NaAgI2 (space group Cmmm) by r2SCAN => computed electronic band gap 1.8 eV
indium(I) bromide (InBr) (space group P4mm) by HSE06 => computed electronic band gap 1.8 eV [expt.: InBr (Cmcm): band gap 2.13 eV (single crystal, 2 K, wavelength-modulated absorption)]
RbCaAs (space group P63/mmc) by r2SCAN => computed electronic band gap 0.7 eV
lithium cyanate (LiOCN) (space group I-4) by r2SCAN => computed electronic band gap 5.8 eV
copper germanium telluride (Cu2GeTe3) (space group Cc) by r2SCAN+rVV10 => computed electronic band gap 0.0 eV
Li2NiSn (space group F-43m) by r2SCAN => computed electronic band gap 0.0 eV
Sr2NiH4 (space group C2/m) by DD-r2SCANH with spin-orbit coupling => computed electronic band gap 2.2 eV
SrCa2WO6 (space group P21) by HSE06 => computed electronic band gap 4.7 eV
GaTeCl7 (space group P3) by HSE06 => computed electronic band gap 3.9 eV
Ba2CaAs2 (space group Ibam) by PBE => computed electronic band gap 0.6 eV
barium diselenide (BaSe2) (space group C2/c) by HSE06 => computed electronic band gap 1.7 eV
Cs2Bi2ThSe6 (space group P-31m) by HSE06 => computed electronic band gap 2.4 eV